Compound, Space group, Case, Method, Remark, Result, experiment
beta-elemental tin, -, under an applied pressure of 3 GPa, DFT-PBEsol, -, volume strain εV -4.641 %, -
Pt2Ga3, P-3m1, -0.75% biaxial strain in the (0001) plane, DFT-r2SCAN, -, DOS within ~0.2 eV of EF 0.221 states/eV per atom; unscreened plasma energy averaged over polarisation directions 5.523 eV; intraband plasma frequency ωp (E ∥ ab) 6.168 eV; free-carrier plasma energy in the c direction 3.927 eV; mean ρ0 × λ over crystal directions 15.53 10⁻¹⁶ Ω m²; in-plane ρλ product 12.65 10⁻¹⁶ Ω m², -
Pd2GeSi, Pmm2, -, MACE-MPA-0 (machine-learned potential), -, lowest optical-branch frequency at the BZ center (negative for an imaginary mode) 88.86 1/cm, -
TiSiC₂, "P4̄m2, tetragonal", +1% equibiaxial strain in (110), DFT-PBEsol, -, "calculated direct gap Eg,dir 0.303 eV", -
hafnium tantalum nitride HfTaN₂, "P6̄m2, hexagonal", -, LDA (VWN), -, DOS within ~0.2 eV of EF 0.320 states/eV per atom; mean Fermi velocity ⟨vF⟩ 4.984 10⁵ m/s, -
magnesium zinc oxide MgZn₂O₃, "I4/mmm, tetragonal", "-2.25% [001] uniaxial strain, lateral dimensions fixed", DFT (LDA), doubtful, hole eff. mass (directional harmonic avg.) 1.074 mₑ, -
ordered Ta₀.₅Nb₀.₅Mo, "Fm3̄m, cubic", -, DFT-PBEsol, -, lowest optical-branch frequency at the BZ center (negative for an imaginary mode) 190.2 1/cm; electron-phonon coupling constant λ 0.264; mean free path of electrons at 300 K 16.41 nm, -
dipotassium telluride, "Fm3̄m, cubic", -, HSE06@PBE, -, "calculated direct gap Eg,dir 2.901 eV", -
BeSO4, I-4, -1.2% biaxial strain in the (001) plane, DFT-PBEsol, -, "calculated direct gap Eg,dir 7.249 eV", -
cubic trilithium antimonide, -, -0.8% equibiaxial strain in (001), DFT-PBEsol, without LO-TO splitting, top zone-centre optical mode 347 1/cm, -
AlBP₂, "R3m, rhombohedral", +1% [112̄0] uniaxial strain, DFT-PBEsol, -, "lowest optical-branch frequency at the BZ center (negative for an imaginary mode) 128.0 1/cm; orientation-averaged phonon thermal conductivity at 300 K 56.98 W/m·K; κL (⊥ c, 300 K) 56.92 W/m·K; c-axis lattice thermal conductivity at 300 K 57.11 W/m·K; mean κ_lat of the monoisotopic crystal at T = 300 K 57.77 W/m·K", -
hafnium zirconium carbide Hf₂ZrC₃, "P3̄m1, trigonal", -, DFT-r2SCAN, -, ρ0λ along c 29.44 10⁻¹⁶ Ω m², -
ordered Hf₀.₅Ti₀.₅Ge, "P4/mmm, tetragonal", -, DFT-r2SCAN, -, bulk modulus B 117 GPa, -
dicopper oxide, "Pn3̄m, cubic", -, DFT-PBEsol, without LO-TO splitting, top zone-centre optical mode 654 1/cm, "highest zone-centre phonon 605 cm⁻¹ (cuprite, single crystal, infrared reflectance with Kramers-Kronig transformation)"
rock-salt strontium sulphide, -, -1.2% [111] uniaxial strain, GW (G0W0@PBE), -, "calculated direct gap Eg,dir 4.364 eV", "unstrained SrS (NaCl type, Fm-3m): smallest direct gap 4.83 eV (single crystal, 2 K, direct gap at X point)"
potassium lithium antimonide KLi₂Sb, "Fm3̄m, cubic", -, DFT-r2SCAN, -, formation enthalpy -0.6 eV/atom, -